CoPt4CrP in P4/mmm, No. 123 / r2SCAN meta-GGA / E_form -0.3 eV atom⁻¹
Cu4Ag3Pt in Pmm2, No. 25, +1.5% equibiaxial strain in (100) / r2SCAN meta-GGA / cell volume per atom 14 Å³/atom
CrIn2O6 in I-42m, No. 121 / r2SCAN meta-GGA / theoretical lowest direct band-gap energy E_dir 2.466 eV
In2SeS in P2/m / GGA-PBEsol (remark: doubtful) / electron band mass 0.28 m₀
Ti5Co6Nb in Cmmm, No. 65 / GGA-PBEsol / cell volume per atom 13 Å³/atom
Mn2AlB2 MAB phase in Cmmm / SevenNet-0 (machine-learned potential) / cell volume per atom 9 Å³/atom [measured: volume 9.35 Å³/atom (diffraction)]
moganite (silica) in C2/c, No. 15, [100] axis strained by +3%, remaining dimensions unchanged / SevenNet-0 (machine-learned potential) / strain energy 2.548 meV/atom / uniaxial stress (tension positive) 2.626 GPa
AlIr6Mg5 in Immm, No. 71 / r²SCAN+SOC / E_form -0.4 eV atom⁻¹
La2Na2SbCl5 in I4/mmm, No. 139 / rev-vdW-DF2 / cell volume per atom 34 Å³/atom
double perovskite MoZnBa2O6 / DD-RSH-CAM / theoretical band gap 4.6 eV
CsTiSe2 in C2/c, -1% biaxial strain in the (100) plane / HSE06 hybrid DFT (remark: doubtful) / electron band mass 1.73 m₀
CuLiRbP in P2_1/m, No. 11 / PET-OMat-S (machine-learned potential) / G_VRH 12.11 GPa / modulus of elasticity (Hill average) 31.38 GPa / VRH Poisson's ratio 0.295 / longitudinal wave speed c_L in a polycrystal 3.617 km/s / isotropic aggregate V_S 1.949 km/s / elastic-constant Debye temperature T_D 223.5 K
SnIn4Au2 in I4mm, No. 107 / r2SCAN meta-GGA / cell volume per atom 23 Å³/atom
AlFe5Mn2 in I4/mmm, No. 139 / PBEsol+SOC / theoretical band gap 0.0 eV
NbS2 (niobium disulfide) in P-6m2, No. 187, at 1 GPa / r²SCAN+D3(BJ) / cell length a 3.318 Å / c-axis length 6.400 Å / density 4.273 g/cm³ / mean NN distance 2.465 Å / shortest S–neighbor distance in the first coordination shell 2.465 Å / longest center-to-vertex distance in the S coordination polyhedron 2.465 Å [measured: NbS2 (P-6m2): a = 3.29 Å (film, 1 layer, 30 K, LEED); NbS2 (rhombohedral, R3m) at ambient pressure: density 4.4 g/cm³ (298 K)]
Ga5P2AsSb2 in I-4m2 / HSE06 hybrid DFT / theoretical lowest direct band-gap energy E_dir 1.049 eV